{"formula": "Ge2ZrTiO6", "sg": "Pmm2", "xc": "PBE", "computed energy band gap [eV]": 1.7}
{"formula": "SnHfO4", "sg": "P-4m2", "xc": "HSE06", "computed energy band gap [eV]": 3.3}
{"formula": "TaNbS4", "sg": "P-6m2", "case": "+0.8% biaxial strain in the (0001) plane", "xc": "LDA", "computed energy band gap [eV]": 0.0}
{"formula": "Zr3NiSi4", "sg": "Pm", "case": "on the lattice of Zr3TiSi4", "xc": "PBE", "computed energy band gap [eV]": 0.0}
{"formula": "TiZrBa2O6", "sg": "Fm-3m", "xc": "GW (G₀W₀@PBE)", "computed energy band gap [eV]": 4.0, "observed": "TiZrBa2O6 (alloy, Pm-3m): band gap = 3.3 eV (diffuse reflectance)"}
{"formula": "MgPb2S2Se", "sg": "P3m1", "xc": "HSEsol", "computed energy band gap [eV]": 0.8}
{"formula": "AsGa2AlP4", "sg": "P-4m2", "xc": "HSE06", "computed energy band gap [eV]": 0.0}
{"formula": "Tl2As2SnS6", "sg": "P-3", "xc": "r2SCAN", "computed energy band gap [eV]": 1.2, "observed": "optical gap = 1.68 eV (at an unstated temperature, by diffuse reflectance)"}
{"formula": "SiGe", "sg": "Cm", "case": "+2.25% [001]/[010] shear strain", "xc": "SCAN", "computed energy band gap [eV]": 0.6, "observed": "Si0.5Ge0.5 (alloy, amorphous): optical gap = 1.43 eV (film, hydrogenated a-Si,Ge:H, about 50 at.% Ge, magnetron sputtered, Tauc plot)"}
{"formula": "CuAu-type PtNi", "case": "ferromagnetic", "xc": "PBE", "computed energy band gap [eV]": 0.0, "observed": "Pt0.5Ni0.5 (alloy, disordered fcc, Fm-3m): band gap = 0 eV (a metal, no gap)"}
{"formula": "AlNb", "sg": "R-3m", "xc": "PBE", "computed energy band gap [eV]": 0.0}
{"formula": "GeBi2STe3", "case": "sheet, +1.5% uniaxial strain in its plane, at right angles to a shortest lattice vector", "xc": "LDA", "computed energy band gap [eV]": 0.2}
{"formula": "Fe2Cr2TiZr", "sg": "Amm2", "case": "-3% biaxial (010) strain at constant perpendicular cell length", "xc": "PBE", "computed energy band gap [eV]": 0.0}
{"formula": "LaSiGeTaO8", "sg": "I-4m2", "case": "(100) in-plane biaxial strain of -1.5%", "xc": "PBE", "computed energy band gap [eV]": 3.2}
{"formula": "NbTaK2O6", "sg": "P4/mmm", "case": "+1.8% [001]/[100] shear strain", "xc": "PBEsol0", "computed energy band gap [eV]": 3.6, "observed": "unstrained KTa0.5Nb0.5O3 (alloy): band gap = 3.6 eV"}
{"formula": "SnSi2Ge3", "sg": "P3m1", "case": "at a pressure of 2 GPa", "xc": "PBE", "computed energy band gap [eV]": 0.0}
{"formula": "CoPtFe2", "sg": "I4/mmm", "xc": "PBEsol", "computed energy band gap [eV]": 0.0}
{"formula": "Li8SiO6", "sg": "P63cm", "xc": "r2SCAN", "computed energy band gap [eV]": 5.6}
{"formula": "zincblende GaN", "sg": "F-43m", "case": "(110) in-plane biaxial strain of +1.2%", "xc": "PBEsol", "computed energy band gap [eV]": 1.5, "observed": "unstrained GaN (zincblende, F-43m): band gap = 3.24 eV (300 K, direct)"}
{"formula": "Mn3PtO", "sg": "P-4m2", "xc": "r2SCAN", "computed energy band gap [eV]": 0.0}
{"formula": "NiPdFeMn", "sg": "Pmmm", "xc": "LDA", "computed energy band gap [eV]": 0.0}
{"formula": "Cs2Cd2Cl3Br3", "sg": "P-6m2", "xc": "HSE06@PBE", "computed energy band gap [eV]": 4.3}
{"formula": "InAl5Sb6", "sg": "P31m", "case": "(0001) in-plane biaxial strain of +1%", "xc": "HSE06@PBE", "computed energy band gap [eV]": 1.3}
{"formula": "SnSi5", "sg": "I-4m2", "xc": "GW (G₀W₀@PBE)", "computed energy band gap [eV]": 0.8}
{"formula": "AlPO4", "sg": "I-4", "xc": "PBE0@PBE", "computed energy band gap [eV]": 8.3, "observed": "AlPO4 (phase not stated): optical gap = 8.1 eV"}
{"formula": "InI", "sg": "Cmcm", "case": "-0.8% [010] uniaxial strain", "xc": "HSE06@PBE", "computed energy band gap [eV]": 1.7}
{"formula": "rutile TaO2", "sg": "P42/mnm", "case": "at a pressure of 6 GPa", "xc": "PW91", "computed energy band gap [eV]": 0.0, "observed": "TaO2 (P42/mnm): band gap = 0.3 eV (film, spectroscopic ellipsometry)"}
{"formula": "Al2Zn3Ge3N8", "sg": "Cmm2", "case": "at a pressure of 5 GPa", "xc": "PBE+D3", "computed energy band gap [eV]": 0.0}
{"formula": "InCu2ScO4", "sg": "C2/m", "xc": "PBE", "computed energy band gap [eV]": 1.2}
{"formula": "Bi2Mg2Ba", "sg": "P-3m1", "xc": "GW (G₀W₀@LDA)", "computed energy band gap [eV]": 1.1}
{"formula": "AgCsO", "sg": "I4/mmm", "xc": "HSE06@PBE", "computed energy band gap [eV]": 2.9}
{"formula": "Al4GaP4Sb", "sg": "Cm", "case": "-3% biaxial strain in the (001) plane", "xc": "HSE06@PBE", "computed energy band gap [eV]": 0.9}